Computed values

hybrid DFT (HSE06) run on monoclinic InLi4NaO4 (C2/m) finished: theoretical least direct gap = 4.79 eV
DFT (r2SCAN) run on TiNbS4 (Pmma) finished: transmittance of daylight through a film 200 nm thick = 2 %, reflectance at 555 nm = 29 %, plasmonic quality −ε1/ε2 at 555 nm = 0.00, contrast of the reflectance between polarisations at 555 nm = 16 points
r2SCAN+rVV10 run on triclinic BiSbCl4 (P1) finished: volume = 29.1 Å³/atom
DFT (r2SCAN) run on β-vanadyl phosphate (Pnma) finished: formation energy = -2.42 eV/atom; vs experiment: VO(PO4) (phase not stated): formation enthalpy -1658.5 kJ/mol (298 K)
r2SCAN+rVV10 run on orthorhombic Th2KSe6 (Immm) finished: share of sunlight that a flat surface absorbs = 63 %, plasmonic quality −ε1/ε2 at 633 nm = 0.00, reflectance at 633 nm = 34 %
isotropic Eliashberg theory in r2SCAN run on hexagonal Zr4N3S (P6_3/mmc) finished: superconducting temperature by isotropic Eliashberg theory = 4.1 K
DFT (r2SCAN) run on orthorhombic zirconia (ZrO2) (Pbcm) (remark: without LO-TO splitting) finished: highest zone-center phonon frequency = 732 cm-1; vs experiment: ZrO2 (monoclinic, P21/c): highest zone-centre phonon 753 cm⁻¹ (powder, Raman spectroscopy)
DFT (PBEsol) run on cubic Cd2CuPd (Fm-3m) finished: volume = 16.0 Å³/atom
DFT (r2SCAN) run on trigonal lithium zirconium nitride (Li2ZrN2) (P-3m1) finished: net magnetic moment = 0.00 μB/atom
DFT (r2SCAN) run on cubic PtSrSi (P2_13) finished: volume = 23.0 Å³/atom
r2SCAN+rVV10, harmonic run on orthorhombic AuCsTe (Pmma), element: Te finished: lowest optical phonon at Γ (negative if imaginary) by r2SCAN = 40 cm⁻¹, highest phonon at Γ without the LO shift by r2SCAN = 199 cm⁻¹, lowest phonon among the waves that double the cell (negative if imaginary) by r2SCAN = 21 cm⁻¹, most imaginary phonon (negative, or 0 if there is none) by r2SCAN = 0 cm⁻¹, top of the phonon spectrum by r2SCAN = 205 cm⁻¹, mean phonon frequency by r2SCAN = 75 cm⁻¹
r2SCAN+rVV10 run on half-Heusler BiPdSc (F-43m) finished: density = 8.95 g/cm³, energy above competing phases = -141 meV/atom, cohesive energy = 4.65 eV/atom
DFT (PBEsol) run on zinc selenide (ZnSe) finished: mean linear thermal expansion at 300 K in the full quasi-harmonic approximation by PBEsol = 7.7 10⁻⁶/K, share of the other modes' expansion at 300 K that stiffening modes cancel, by PBEsol = 21 %; vs experiment: linear thermal expansion coefficient 7.6 10⁻⁶/K (300 K)
DFT (r2SCAN) run on tetragonal Al2TiGe (I4/mmm) finished: phonon-limited resistivity at 300 K = 32.7 μΩ cm
DFT (r2SCAN) run on monoclinic MoNaO3F (P2_1/m) finished: formation energy = -2.39 eV/atom
DFT (r2SCAN) run on trigonal GaZn8 (P-31m) finished: volume = 15.0 Å³/atom